Simulation summary

At the hybrid DFT (HSE06) level, BaSiN2 (space group I-42d) (remark: without LO-TO splitting) shows a top optical phonon of 1004 cm-1.

At the DFT (r2SCAN) level, Al2BaS2Se2 (space group Cccm) (remark: without LO-TO splitting) shows a top optical phonon of 483 cm-1.

At the PET-MAD-S 1.6 (machine-learned potential) level, Zr5Li (space group P4/mmm) (remark: without LO-TO splitting) shows a top optical phonon of 369 cm-1.

According to DFT (PBEsol), B2 cobalt monosilicide (+0.5% uniaxial strain along [001]) (remark: without LO-TO splitting) has a top optical phonon of 286 cm-1. As measured, unstrained CoSi (P213) has a highest zone-centre phonon of 420 cm⁻¹ (single crystal, infrared reflectivity).

According to PET-OMAD-S (machine-learned potential), intermetallic Hf2AuCu (space group P4/mmm) (remark: without LO-TO splitting) has a top optical phonon of 140 cm-1.

At the DFT (r2SCAN) level, Ag3ZrF7 (silver zirconium fluoride) (space group Cm) (remark: without LO-TO splitting) shows a top optical phonon of 546 cm-1.

According to r²SCAN+D3(BJ), BiIn2SbS2 (space group Cm) (-3% uniaxial strain along [010]) (remark: without LO-TO splitting) has a top optical phonon of 282 cm-1.

According to DFT (r2SCAN), Ge4Sn2S4TeSe (space group Cm) (-1.5% biaxial strain in the (001) plane) (remark: doubtful: it relaxed to a cell whose proportions differ from the given one's by over 8%; without LO-TO splitting) has a top optical phonon of 266 cm-1.

According to rVV10, SnPtS2Te2 (space group P3m1) (+1% biaxial strain in the (0001) plane) (remark: doubtful: it relaxed to a cell whose proportions differ from the given one's by over 8%; without LO-TO splitting) has a top optical phonon of 248 cm-1.

At the MACE-MPA-0 (machine-learned potential) level, HgMg4S2Te3 (space group R3m) (remark: without LO-TO splitting) shows a top optical phonon of 348 cm-1.

According to DFT (PBEsol), Ba3SiO (space group Imma) (at 6 GPa) (remark: without LO-TO splitting) has a top optical phonon of 369 cm-1.

According to DFT-LDA, phosphorus(III) chloride (space group P6_3) (at 1.5 GPa) (remark: without LO-TO splitting) has a top optical phonon of 491 cm-1.

According to DFT (r2SCAN), BaIn2Te4 (barium indium telluride) (space group P4/nbm) (remark: without LO-TO splitting) has a top optical phonon of 193 cm-1.

According to hybrid DFT (HSE06), La4CuZn (space group P4/mmm) (remark: without LO-TO splitting) has a top optical phonon of 125 cm-1.

According to DFT (r2SCAN), Lu3AgGa2 (space group P4/mmm) (remark: without LO-TO splitting) has a top optical phonon of 147 cm-1.

At the DFT (r2SCAN) level, beta-elemental tin (space group I4_1/amd) (+2% biaxial strain in the (110) plane) (remark: without LO-TO splitting) shows a top optical phonon of 121 cm-1. Experimentally, Sn (β-Sn, I41/amd) has a highest zone-centre phonon of 126.6 cm⁻¹ (Γ5 mode, zero-pressure value of fit to pressure data, Raman spectroscopy).